Q: What does PET-OMat-S (machine-learned potential) give for AgCuTlInS4 in I-4?
A: The bulk modulus K is 54 GPa.

Task: estimate the PBEsol result for WNi2 in Immm.
Answer: mass per unit volume 13.88 g/cm^3, mean NN distance 2.526 angstrom, cell length a 2.625 angstrom, lattice parameter b 3.598 angstrom, unit cell dimension c 7.630 angstrom and average nearest-neighbor distance at the 12-coordinate Ni site 2.570 angstrom

Task: estimate the HISS result for CdY2Ag in P4/mmm (+2.4% biaxial strain in the (001) plane) (remark: doubtful).
Answer: energy relative to the unstrained structure 11.51 meV/atom

Task: estimate the LDA result for YInN2 in I-42d (remark: doubtful: it includes the strain energy of another functional's geometry).
Answer: formation enthalpy -1.12 eV per atom

Q: What does PBEsol give for Sc6Zn2Al3In in I4mm?
A: The bulk modulus K is 81 GPa.

Task: estimate the SevenNet-0 (machine-learned potential) result for CdSiF6 in R-3.
Answer: bulk modulus K 26 GPa

Task: estimate the LDA result for KCd2InSe4 in I-42m (remark: doubtful: it includes the strain energy of another functional's geometry).
Answer: formation enthalpy -0.61 eV per atom

Task: estimate the optPBE-vdW result for MgAlAsO in Pca21.
Answer: effective mass of electrons 0.18 m₀

Q: What does mBEEF give for As2Te5 in C2/m?
A: The calculated band gap Eg is 0.00 eV.

Task: estimate the LDA result for ZnBiI in Cmcm (on the lattice of ZnSbI).
Answer: calculated band gap Eg 0.00 eV

Q: What does r2SCAN give for beta-MoB in Cmcm (+0.5% biaxial strain in the (010) plane)?
A: The average volume per atom is 10.4 Å³ per atom.
When unstrained MoB (I41/amd) is measured, the volume is 10.23 Å³/atom (diffraction).

Task: estimate the PBEsol result for PtPd2Cu in P4/mmm.
Answer: direction-averaged resistivity scaling figure of merit (ρ0λ) 5.972 10⁻¹⁶ Ω m², ρλ perpendicular to the c-axis 6.192 10⁻¹⁶ Ω m², (ρλ)_c 5.576 10⁻¹⁶ Ω m², isotropic Poisson ratio (VRH) 0.361, vL (polycrystal) 4.656 km/s and transverse acoustic velocity vT in polycrystalline form 2.174 km/s

Q: What does SevenNet-l3i5 (machine-learned potential) give for Sr2As2O2Te3 in C2/m?
A: The formation enthalpy is -1.30 eV per atom.

Q: What does HSE06 give for SrO2 in Cmcm?
A: The calculated lowest direct bandgap is 4.793 eV.

Task: estimate the LDA result for K2Na2SeTe in P4mm (remark: without LO-TO splitting).
Answer: highest phonon wavenumber at q = 0 (without LO–TO splitting) 207 cm^-1

Task: estimate the r2SCAN result for Cu3Sc3SiSe8 in P-4 (-3.6% biaxial strain in the (001) plane).
Answer: average volume per atom 24.1 Å³ per atom